First-principles data

1. monoclinic V2Al2O7 (C2/c, monoclinic), (001) surface, 14.5 Å thick film: LDA+U maximum site-projected spin moment 1.076 Bohr magnetons
2. monoclinic Ga3P2As (Cc, monoclinic), (010) surface, 11.7 Å thick film: r²SCAN+D4 specific surface energy 1.0 J/m^2
3. CoPd6Zn (P4/mmm), neutral Co vacancy, 32-atom cell: r²SCAN N(E) within ~0.4 eV of EF 0.890 states/eV per atom, spin polarization P close to the Fermi level -21.78 %, total spin magnetic moment of the cell 11.29 Bohr magnetons, maximum site-projected spin moment 2.308 Bohr magnetons
4. orthorhombic Cu2LaSi2 (Fmmm, orthorhombic): r²SCAN Debye temperature from elastic constants 437.2 K; vs measured: Cu2LaSi2 (I4/mmm): Debye temperature 410 K (polycrystal, calorimetric, low-temperature specific heat by thermal relaxation)
5. trigonal ordered Ta0.5Nb0.5C (P-3m1, trigonal), substitutional Cl on the C site (Cl_C) (next to 4 Nb and 1 Ta), site fraction 1/16: rev-vdW-DF2 (remark: doubtful: it includes the strain energy of another functional's geometry) substitution energy 2.7 eV
6. tetragonal SnZn2SiN4 (I-4, tetragonal), substitutional Bi on the Sn site (Bi_Sn), site fraction 1/5: MACE-MPA-0 (machine-learned potential) substitution energy 2.2 eV
7. tetragonal Pd5Zr3 (P4/mmm, tetragonal), neutral Zr on the Pd site (Zr_Pd) (site 2 of 3), 32-atom host supercell: r²SCAN mean outward relaxation of the nearest neighbours around the defect 0.072 Å, maximum host-atom displacement Δr_max 0.263 Å
8. cubic HgEu (Pm-3m, cubic), (110) surface, 13.4 Å thick film: PET-OMat-S (machine-learned potential) specific surface energy 0.5 J/m^2
9. orthorhombic Sn3Pd2Ni6Sb (Pmm2, orthorhombic): PET-OMat-S (machine-learned potential) shear modulus (VRH average) 39.10 GPa, Young's modulus (Voigt–Reuss–Hill average) 106.1 GPa, highest Gamma-point phonon wavenumber of the calculated cell 277.0 cm⁻¹, isotropic Poisson ratio (VRH) 0.357, aggregate compressional wave velocity VP 4.484 km s⁻¹, isotropic aggregate VS 2.113 km s⁻¹
10. trigonal Pt2YSrP2 (P-3m1, trigonal): r²SCAN+SOC (remark: doubtful: it includes the strain energy of another functional's geometry) ΔHf -1.4 eV per atom
11. rhombohedral PbLi2GeCl6 (R3, rhombohedral): HSE06 mean atomic volume 26 Å3/atom
12. SrGe2I6 (C2/m), sheet, 2 layers: r²SCAN+rVV10 ionisation energy 6.3 eV
13. NaCl-type InAs, substitutional Zr on the In site (Zr_In), site fraction 1/16: PBEsol a-axis length 5.649 Å, average nearest-neighbor distance at the 6-coordinate dopant site 2.762 Å, ΔV_atom/V_atom -0.361 %
14. orthorhombic SrO2 (Cmcm, orthorhombic), substitutional Ce on the Sr site (Ce_Sr), site fraction 1/12: HSE06 (remark: doubtful) computed maximum bandgap in the neighbourhood of the Fermi energy 2.608 eV
15. Ge3Te4 (C2/m): GAM (remark: doubtful: it includes the strain energy of another functional's geometry) ΔHf 0.1 eV per atom
16. orthorhombic GaAlZnSe4 (Imma, orthorhombic): PBEsol CBM effective mass 0.09 m₀
17. Ga2Ni8Sb, (001)-oriented slab, around 11 Å in thickness, indices relative to the ordered structure's axes, outermost Ni exchanged for Ru: PBEsol N(E) within ~0.2 eV of EF 0.904 states/eV per atom, spin polarization P close to the Fermi level -12.70 %, maximum site-projected spin moment 0.910 Bohr magnetons
18. Ru2PtNiAl4 (P4/mmm), (110) surface, 6.4 Å film: r²SCAN+rVV10 computed energy gap 0.0 eV
19. trigonal RhTeBr (P3m1, trigonal), two-dimensional structure, 1L: MGGAC (remark: doubtful) electron affinity 4.2 eV
20. rhombohedral WTa3O6 (R3, rhombohedral), substitutional Nb on the Ta site (Nb_Ta) (site 3 of 3), site fraction 1/12: HSEsol (remark: doubtful: the cells may differ in a second way, such as a distortion that only some of them made, so their differences needn't come from the stated change) N(E) within ~0.4 eV of EF 0.120 states/eV per atom
21. tetragonal Ni3IrZr2Si4 (P-4m2, tetragonal): HSE06 N(E) within ~0.4 eV of EF 0.279 states/eV per atom
22. orthorhombic NbTa2N3 (Amm2, orthorhombic): r²SCAN ΔHf -1.4 eV per atom
23. Bi2ZnF12, substitutional O on the F site (O_F) (site 2 of 6) in a sheet, with 8.33% oxygen: HSE06 average nearest-neighbor distance at the 2-coordinate dopant site 2.104 Å
24. monoclinic La6PSb5 (C2/m, monoclinic), substitutional Ca on the La site (Ca_La) (site 2 of 2), site fraction 1/18: r²SCAN a-axis length 7.939 Å, b 13.74 Å, lattice parameter c 7.924 Å, average nearest-neighbor distance at the 6-coordinate dopant site 3.244 Å, ΔV_atom/V_atom -0.288 %
25. tetragonal NbTiSb (P4/nmm, tetragonal), (100) surface, 8.8 Å thick film: HSE06 (remark: doubtful: it includes the strain energy of another functional's geometry) specific surface energy 1.9 J/m^2
26. Zn8SeTe7 (P3m1), neutral Zn vacancy (site 3 of 8), 48-atom cell: LDA (remark: doubtful) total spin magnetic moment of the cell 0.276 Bohr magnetons, maximum site-projected spin moment 0.073 Bohr magnetons
27. monoclinic Ga6In2Se7S (Cm, monoclinic), two-dimensional structure, 2 layers thick: r²SCAN+D4 cleavage energy 0.2 J/m^2
28. Pb4SnS4Se (Cm), (010) surface, 8.4 Å film: HSE06 specific surface energy 0.2 J/m^2
29. orthorhombic ordered Sn0.2Ge0.4Si0.4 (Imm2, orthorhombic), neutral Ge on the Sn site (Ge_Sn) (site 2 of 2), 30-atom cell, μi = μi(pure element): PET-OMAD-S (machine-learned potential) E_form -0.2 eV
30. A15 SnV3 (Pm-3n, cubic): LDA N(E) within ~0.4 eV of EF 1.418 states/eV per atom
31. rhombohedral Cr3WHf2 (R-3m, rhombohedral), neutral Cr vacancy defect (Vac_Cr), 24-atom host supercell: HSE06 N(E) within ~0.4 eV of EF 0.642 states/eV per atom
32. monoclinic SrHOBr (C2/m, monoclinic), (010) surface, 8.5 Å thick film: PBEsol computed min. direct gap 4.161 eV